At the HSE06 level, CdZn$_{5}$Se$_{3}$S$_{3}$ (space group No. 25) shows an atomic volume of 22.3 Å³/atom. At the r2SCAN+U level, Cu$_{3}$VO$_{4}$ (space group No. 121) shows an atomic volume of 11.7 Å³/atom. At the r2SCANh level, NdTiNbO$_{6}$ (space group No. 33) shows an atomic volume of 12.2 Å³/atom. At the HSE06+D3 level, Al$_{2}$BiAs (space group No. 122) shows an atomic volume of 25.9 Å³/atom. As measured, NaAsSe2 (Pc) has a volume of 25.47 Å³/atom (100 K, diffraction). According to r2SCAN+rVV10, NaAsSe$_{2}$ (space group No. 9) has an atomic volume of 25.8 Å³/atom. In experiments on SmMnB4 (Pbam), the volume is 10.02 Å³/atom (diffraction). According to r²SCAN, SmMnB4 (space group Cmmm) has an atomic volume of 10.2 Å³/atom. At the r²SCAN level, Y$_{2}$Pd$_{2}$O$_{7}$ (space group No. 227) shows an atomic volume of 11.8 Å³/atom. According to r²SCAN, Cu$_{12}$Al$_{17}$ (space group No. 217) has an atomic volume of 13.7 Å³/atom. At the r²SCAN level, Dy$_{2}$MgTiO$_{6}$ (space group No. 6) shows an atomic volume of 12.8 Å³/atom. According to r²SCAN, Na$_{2}$Li$_{2}$Zn$_{15}$ (space group No. 166) has an atomic volume of 15.7 Å³/atom. When GdFeO3 (Pnma) is measured, the volume is 11.50 Å³/atom (diffraction). According to r2SCAN+U, hexagonal gadolinium orthoferrite (space group #185) has an atomic volume of 12.9 Å³/atom. According to r²SCAN, Al$_{3}$B$_{19}$N$_{16}$ (space group No. 164) has an atomic volume of 10.1 Å³/atom. According to r2SCAN+rVV10, Zn$_{2}$InAsSe$_{2}$ (space group No. 44) has an atomic volume of 24.4 Å³/atom. At the r2SCAN+rVV10 level, Ga$_{8}$Bi$_{3}$Sb$_{5}$ (space group No. 1) shows an atomic volume of 29.6 Å³/atom. In the lab, ScSe (Fm-3m) shows a volume of 20.09 Å³/atom (diffraction). According to r²SCAN, ScSe (space group P63/mmc) has an atomic volume of 20.6 Å³/atom. According to r²SCAN, LiGaTi$_{2}$O$_{6}$ (space group No. 1) has an atomic volume of 10.6 Å³/atom.